Simulation summary

r2SCAN predicts that a neutral O monovacancy (V_O) in delafossite AlCuO2 (space group R-3m, No. 166) (O-rich regime) has an E_form of 6.12 eV.

r2SCAN predicts that GdNaO4Ti (space group P-421m, No. 113) has a net magnetic moment μ of 0.00 Bohr magnetons per atom.

Measurements on InO4V (phase not stated) find a density of 4.61 g/cm³ (crystalline phase). r2SCAN gives wolframite-type InO4V a ρ of 5.79 g/cm³, an E_compound − E_competing phases of 57 meV atom⁻¹ and an energy of cohesion of 5.30 eV atom⁻¹.

r2SCAN predicts that Co2Fe (space group Fmmm, No. 69) has a volume of 11.2 Å^3/atom.

HSE06 gives LaO4Ta (space group P2/c, No. 13) a computed Eg^dir of 5.83 eV, a ρ of 7.72 g/cm³ and an E_compound − E_competing phases of -53 meV atom⁻¹.

r2SCAN predicts that AgO6Sr4 (space group C2/c, No. 15) has a bulk modulus K of 95 GPa.

In the lab, FeSi2 (Cmce) shows a volume of 12.54 Å³/atom (diffraction). r2SCAN predicts that beta-FeSi2 has a volume of 12.2 Å^3/atom.

PBEsol gives Li6Zn6V5SbO24 (space group P1) a net magnetic moment μ of 0.00 Bohr magnetons per atom.